Computed values

formula	symmetry	case	theory	remark	result	observed
CsNaIn2Te4	I422	-	r2SCAN+rVV10	-	atomic volume 36 Å³/atom	-
cubic Co$_3$PtH	Pm$\bar{3}$m, #221	-	DFT (r2SCAN)	-	atomic volume 10 Å³/atom	-
orthorhombic TlPdCl$_3$	Cmcm, #63	transition: Néel	r2SCAN linear response, Monte Carlo	-	antiferromagnetic ordering temperature T_N from linear-response exchange parameters 283 K	-
cubic TeO$_2$	Fm$\bar{3}$m, #225	-	r2SCAN+D4	-	formation energy per atom -0.7 eV/atom	TeO2 (P41212): formation enthalpy -1.109 eV/atom (298 K)
tetragonal CdInGaTe$_4$	I$\bar{4}$, #82	-	DFT (r2SCAN)	-	atomic volume 34 Å³/atom	-
orthorhombic YCuMgS$_3$	Cmcm, #63	-	r2SCAN+rVV10	-	net magnetization 0.0 Bohr magnetons per atom	-
NaBaAsO4	P3m1	-	DFT (r2SCAN)	-	atomic volume 15 Å³/atom	-
tetragonal NaNdO$_2$	I4$_1$/amd, #141	-	hybrid DFT (HSE06)	4f levels left out	calculated minimum direct energy gap 5.05 eV	-
LiOsF6	R-3	-	DFT (r2SCAN)	-	formation energy per atom -2.4 eV/atom	-
Re2Ir3Cu	Amm2	-	DFT (r2SCAN)	-	K$_0$ 349 GPa	-
2H-NbSe$_2$	-	-	r2SCAN+rVV10	-	theoretical density 6.22 g/cc; energy relative to competing phases -48 meV/atom; E$_{coh}$ 5.07 eV/atom; Fermi-level density of states 0.33 per eV per atom	density 6.3 g/cm³ (hexagonal, 298 K)
TlSbO3	Pbcm	-	hybrid DFT (HSE06)	-	calculated band gap 2.3 eV	-
trigonal Ra$_4$Ba$_2$Au$_3$As$_3$	P$\bar{3}$m1, #164	-	harmonic phonons (PBEsol, with r2SCAN's Born charges)	-	minimum PBEsol ω$_{opt}$ at Γ (< 0 if imaginary) 31 cm-1; highest Γ-point phonon frequency without LO-TO splitting (PBEsol) 128 cm-1; min ω$_{ph}$(q) over cell-doubling q (PBEsol, < 0 if imaginary) 18 cm-1; most negative phonon frequency (PBEsol, 0 if no imaginary modes) 0 cm-1; maximum phonon frequency (PBEsol) 143 cm-1; average phonon wavenumber in GGA-PBEsol 69 cm-1	-
MnTcO4	P2/c	-	DFT (r2SCAN)	-	atomic volume 10 Å³/atom	-
tetragonal Nb$_4$Co$_7$Ga$_2$Ge$_2$	P$\bar{4}$2$_1$m, #113	-	DFT (r2SCAN)	-	atomic volume 13 Å³/atom	-
Sr5CaPb3	P4/nmm	-	DFT (r2SCAN)	-	atomic volume 42 Å³/atom	-
AlAs	-	-	DD-r2SCANH with spin-orbit coupling	-	calculated band gap 2.2 eV	band gap 2.16 eV (cubic, indirect)
NbRhSn	F-43m	-	DFT (r2SCAN)	-	formation energy per atom -0.6 eV/atom	-
TlFeO2	Ima2	transition: Néel	r2SCAN+U fit to orders	-	θ$_{CW}$ (fit to energies of magnetic configurations) -1284 K; magnon bandwidth from energy mapping 124 meV; magnon speed from a fit to the energies of magnetic configurations 39.8 km s⁻¹	-
tetragonal KReO$_2$(CN)$_2$	P4/mmm, #123	-	DFT (r2SCAN)	-	formation energy per atom -0.7 eV/atom	-
monoclinic NbOI$_2$	C2, #5	-	rev-vdW-DF2	-	theoretical density 5.56 g/cc; energy relative to competing phases -35 meV/atom	-
orthorhombic Li$_2$YGa	Pmma, #51	-	DFT (PBE)	-	theoretical density 3.36 g/cc; E$_{coh}$ 2.78 eV/atom; Fermi-level density of states 0.63 per eV per atom	-
orthorhombic Ag$_2$HgSI$_2$	Cmc2$_1$, #36	-	DFT (r2SCAN)	-	net magnetization 0.0 Bohr magnetons per atom	-
monoclinic KFeSe$_2$	C2/c, #15	-	DFT (r2SCAN)	-	maximum on-site magnetic moment 3.33 μB; saturation magnetic polarisation J$_s$ 0.00 T	ordered moment 3 μB (powder, for Fe, neutron diffraction)